Computed values

Q: What does DFT-PBEsol give for aluminum monoxycarbide (P-4m2)?
A: The calculated smallest direct gap is 1.245 eV.

Task: estimate the DFT-r2SCAN result for ordered AlP0.6As0.4 (Imm2).
Answer: formation energy -0.70 eV per atom

Q: What does r2SCAN+D3(BJ)-ATM give for pyrochlore scandium disilicate ((111) biaxial strain, ε = -2%)?
A: The energy relative to the unstrained cell is 12.18 meV/atom and the mean in-plane stress, positive in tension is -11.10 GPa.

Q: What does DFT-r2SCAN give for CsRb2SbF6 (R3)?
A: The highest zone-centre vibration of the computed cell is 462.5 cm⁻¹ and the energy of mixing from Rb3SbF6 and Cs3SbF6 in the R3 structure is 2.308 meV/atom.

Q: What does DFT-HSE06 give for Ag3Sb11 (Cm)?
A: The formation energy is 0.06 eV per atom.

Q: What does evGW@r2SCAN give for Mg2BaSe3 (Immm)?
A: The calculated band gap is 3.22 eV.

Q: What does DFT-HSE06 give for AlBN2 (Pc) (+0.5% uniaxial strain along [001])?
A: The calculated smallest direct gap is 4.463 eV.

Task: estimate the DFT-r2SCAN result for zirconium dioxide (P4_2/nmc) (remark: without LO-TO splitting).
Answer: highest zone-center phonon frequency 648 cm⁻¹
As measured, it has a highest zone-centre phonon of 648 cm⁻¹ (tetragonal, powder, Raman spectroscopy).